{"compound": "orthorhombic Sc2Fe2Al", "space_group": "#71", "method": "hybrid DFT (HSE06)", "magnetization M [μB per atom]": 0.74}
{"compound": "monoclinic Co3Pt2Cu2", "space_group": "#12", "method": "hybrid DFT (HSE06)", "magnetization M [μB per atom]": 0.97}
{"compound": "trigonal Nb2Ru7Co", "space_group": "#156", "method": "DFT (r2SCAN)", "magnetization M [μB per atom]": 0.13}
{"compound": "L10 FePt", "space_group": "P4/mmm", "system": "+3% shear strain between [110] and [001]", "method": "r2SCAN+SOC", "magnetization M [μB per atom]": 1.76, "observed": "unstrained FePt (P4/mmm): net moment = 1.7 μB/atom"}
{"compound": "monoclinic Fe10CoPd", "space_group": "#12", "method": "r2SCAN+rVV10", "magnetization M [μB per atom]": 2.49}
{"compound": "Mn2RuInN", "space_group": "P4/mmm", "method": "HLE17", "magnetization M [μB per atom]": 1.38}
{"compound": "orthorhombic Co2Ag3Cu3", "space_group": "#38", "system": "shear strain of +3% between the [010] and [001] directions", "method": "DFT-PBEsol", "magnetization M [μB per atom]": 0.39}
{"compound": "monoclinic Ti5Cr3C2N2", "space_group": "#5", "method": "hybrid DFT (HSE06)", "remark": "doubtful", "magnetization M [μB per atom]": 0.35}
{"compound": "Co2Ga2S5", "space_group": "P63/mmc", "method": "r2SCAN+rVV10", "magnetization M [μB per atom]": 0.22}
{"compound": "tetragonal ZrWCoSi2", "space_group": "#119", "method": "PBEsol+SOC", "magnetization M [μB per atom]": 0.23}
{"compound": "orthorhombic BaYb2NiO5", "space_group": "#71", "system": "+0.75% uniaxial deformation along [001]", "method": "DFT-PBEsol", "remark": "4f moments left out", "magnetization M [μB per atom]": 0.12}
{"compound": "tetragonal Ba2CoCuN", "space_group": "#123", "system": "in the unit cell of Ba2CoAuN", "method": "MS0", "remark": "doubtful", "magnetization M [μB per atom]": 0.12}